DFT results

Ba3SrTa2O9 (P-3m1, trigonal) | r²SCAN | crystal density: 7.136 g/cm^3 | mean nearest-neighbour distance: 2.186 Å | length of lattice vector a: 5.968 Å | c: 7.586 Å | average distance from Ta to its 3 nearest neighbors: 1.907 Å [lab value: a = 5.95, c = 7.47 Å (powder)]
Na2ZrSe3 (P-1) | GGA-PBEsol | crystal density: 4.414 g/cm^3 | mean nearest-neighbour distance: 2.669 Å | length of lattice vector a: 5.649 Å | unit cell dimension b: 6.865 Å | c: 8.455 Å | average distance from Zr to its 4 nearest neighbors: 2.635 Å